{"formula": "ScAlB2N4", "sg": "P-6m2", "xc": "rev-vdW-DF2", "density [g/cc]": 2.821, "nearest-neighbor distance averaged over all atoms [Å]": 1.755, "unit cell dimension a [Å]": 3.040, "unit-cell edge length c [Å]": 11.00, "mean bond length between the Sc site and its 3 nearest neighbours [Å]": 1.755}
{"formula": "1T-palladium ditelluride", "case": "under 2 GPa pressure", "xc": "LAK", "volume [A^3/atom]": 25.8, "measured": "PdTe2 (P-3m1) at ambient pressure: volume 23.90 Å³/atom (113 K, diffraction)"}
{"formula": "ordered Ge0.2Si0.8C", "sg": "I-4m2, tetragonal", "xc": "GFN1-xTB (tight binding)", "isotropic shear modulus μ (Hill approximation) [GPa]": 131.7, "VRH Young's modulus [GPa]": 323.1, "single-crystal elastic constant C11 [GPa]": 396.5, "single-crystal elastic constant C12 [GPa]": 57.41, "single-crystal elastic constant C13 [GPa]": 136.0}
{"formula": "Cu1 Mg3 O6 Zn2", "sg": "Cm, monoclinic", "xc": "MACE-MPA-0 (machine-learned potential)", "volume [A^3/atom]": 12.3}
{"formula": "Mg10TlGa", "sg": "C2", "case": "-3% biaxial strain in the (001) plane", "xc": "PBE+D3", "theoretical E_gap [eV]": 0.00}
{"formula": "MnPd2Sb", "sg": "Fm-3m", "case": "on the lattice of MnNi2Sb", "xc": "GGA-PBEsol", "nearest-neighbor distance averaged over all atoms [Å]": 2.585, "mean bond length between the Pd site and its 8 nearest neighbours [Å]": 2.585}
{"formula": "ordered Cd0.25Mg0.75O", "sg": "P3m1, trigonal", "case": "under +5.4% shear between [0001] and [11-20]", "xc": "PBEsol+D3", "directionally averaged hole effective mass (harmonic mean) [m_0]": 1.114}
{"formula": "Al2 Bi1 La1 O6", "sg": "P4_2/mcm, tetragonal", "xc": "GGA-PBE", "remark": "doubtful: it includes the strain energy of another functional's geometry", "relative energy E_rel (reference: I-42m ordering) [meV atom⁻¹]": 2.290}
{"formula": "ordered InAs0.5Sb0.5", "sg": "Pmm2, orthorhombic", "xc": "GGA-PBEsol", "volume [A^3/atom]": 24.6}
{"formula": "ordered Zr0.4Ti0.6N", "sg": "R-3m, rhombohedral", "case": "under 4.5 GPa pressure", "xc": "GGA-PBEsol", "DOS near EF (about ±0.2 eV) [states/eV per atom]": 0.383}
{"formula": "wurtzite boron phosphide", "xc": "GGA-PBEsol", "remark": "without LO-TO splitting", "highest phonon wavenumber at q = 0 (without LO–TO splitting) [1/cm]": 807, "measured": "BP (zinc blende, F-43m): highest zone-centre phonon 794 cm⁻¹ (300 K, Raman scattering)"}
{"formula": "ordered Hf0.5Ti0.5Si", "sg": "Cmmm, orthorhombic", "xc": "LAK", "remark": "doubtful: it includes the strain energy of another functional's geometry", "E_f [eV atom⁻¹]": -0.35}
{"formula": "SnSiS2Se2", "case": "sheet", "xc": "GGA-PBEsol", "remark": "doubtful", "work function [eV]": 5.88}
{"formula": "B1 Ga1 N1 P1", "sg": "P3m1, trigonal", "xc": "MACE-MPA-0 (machine-learned potential)", "lowest optical phonon frequency at Γ (imaginary shown as negative) [1/cm]": 124.4}
{"formula": "Br1 Fe2 K1 P1", "sg": "I4mm, tetragonal", "case": "under 2 GPa pressure", "xc": "GGA-PBE", "theoretical E_gap [eV]": 0.00}
{"formula": "beta-tin-type indium antimonide", "sg": "I-4m2, tetragonal", "case": "(001)-plane biaxial strain: -1%", "xc": "r²SCAN", "unit cell dimension a [Å]": 5.794, "unit-cell edge length c [Å]": 3.246, "density [g/cc]": 7.210, "nearest-neighbor distance averaged over all atoms [Å]": 3.009, "minimum distance from Sb to its nearest neighbors [Å]": 3.009, "largest Sb–ligand distance in the first coordination shell [Å]": 3.246, "measured": "unstrained InSb (zincblende, F-43m): density 5780 kg/m³ (298 K)"}
{"formula": "NbMoSe3S", "sg": "P3m1", "case": "+1.5% biaxial strain in the (0001) plane", "xc": "DFT-LDA", "density of states at the Fermi level [states/eV per atom]": 0.517}
{"formula": "Sb2 Sn1 Te4", "case": "nanosheet", "xc": "PBE+SOC", "electron affinity χ [eV]": 4.46}
{"formula": "Ag1 B1 Pb1", "sg": "P6_3/mmc, hexagonal", "xc": "DFT-LDA", "lowest optical phonon frequency at Γ (imaginary shown as negative) [1/cm]": -227.2}
{"formula": "ordered W0.5Mo0.5O2", "sg": "P-6m2, hexagonal", "case": "(0001)-plane biaxial strain: -2%", "xc": "PET-OMat-S+D3(BJ) (machine-learned potential)", "E_strain [meV atom⁻¹]": 21.91, "average of the two in-plane principal stresses (tension taken as positive) [GPa]": -15.58}
{"formula": "Cd1 Te5", "sg": "Pmna, orthorhombic", "case": "+0.5% uniaxial strain parallel to [010]", "xc": "PBE+D3(BJ)", "remark": "doubtful", "E_strain [meV atom⁻¹]": 0.176}
{"formula": "N4 Nb1 Ta2 V1", "sg": "P3m1, trigonal", "xc": "SCAN", "remark": "doubtful: it includes the strain energy of another functional's geometry", "E_f [eV atom⁻¹]": -0.91}
{"formula": "Ba1 Hf2 O6 Pb1", "sg": "P4/mmm, tetragonal", "xc": "MACE-MPA-0 (machine-learned potential)", "bulk modulus K [GPa]": 168}
{"formula": "RbAu5", "sg": "P6/mmm", "xc": "GGA-PBE", "DOS near EF (about ±0.2 eV) [states/eV per atom]": 0.229}
{"formula": "RuO4", "sg": "C2/c", "case": "+0.75% biaxial strain in the (100) plane", "xc": "r2SCAN+D3(BJ)", "volume [A^3/atom]": 14.7}
{"formula": "ordered Ga0.5Al0.5P0.25As0.75", "sg": "Cm, monoclinic", "xc": "r²SCAN", "directionally averaged hole effective mass (harmonic mean) [m_0]": 0.201}
{"formula": "Ag1 Cl2 Na1", "sg": "R-3m, rhombohedral", "xc": "PET-MAD-S 1.6 (machine-learned potential)", "isotropic shear modulus μ (Hill approximation) [GPa]": 11.46, "VRH Young's modulus [GPa]": 31.08, "single-crystal elastic constant C11 [GPa]": 50.85, "single-crystal elastic constant C12 [GPa]": 27.22, "single-crystal elastic constant C13 [GPa]": 29.93, "single-crystal elastic constant C33 [GPa]": 48.96}
{"formula": "PbSb2Te4", "sg": "R-3m", "xc": "rev-vdW-DF2", "density [g/cc]": 6.863, "nearest-neighbor distance averaged over all atoms [Å]": 3.109, "unit cell dimension a [Å]": 4.393, "unit-cell edge length c [Å]": 41.74, "mean bond length between the Pb site and its 6 nearest neighbours [Å]": 3.228, "measured": "a = 4.35, c = 41.712 Å (X-ray diffraction)"}
{"formula": "sulfur", "sg": "P3_121, trigonal", "xc": "SevenNet-0 (machine-learned potential)", "remark": "doubtful: it relaxed to a cell whose proportions differ from the given one's by over 8%", "single-crystal elastic constant C44 [GPa]": 0.96, "Poisson's ratio νH in the Hill approximation": 0.277, "measured": "S (amorphous, glassy): Poisson's ratio 0.379 (273 K)"}
{"formula": "ordered InP0.2As0.8", "sg": "Cm, monoclinic", "xc": "SevenNet-l3i5 (machine-learned potential)", "E_f [eV atom⁻¹]": -0.24}
{"formula": "C1 Si1 Ta1 Ti1", "sg": "R3m, rhombohedral", "xc": "LAK", "DOS near EF (about ±0.2 eV) [states/eV per atom]": 0.534, "mean Fermi speed [10⁵ m/s]": 4.843}
{"formula": "Al3 As2 P1", "sg": "P3m1, trigonal", "case": "(11-20) in-plane biaxial strain of +1.5%, no out-of-plane cell relaxation", "xc": "GFN1-xTB (tight binding)", "E_strain [meV atom⁻¹]": 4.705, "average of the two in-plane principal stresses (tension taken as positive) [GPa]": 2.239}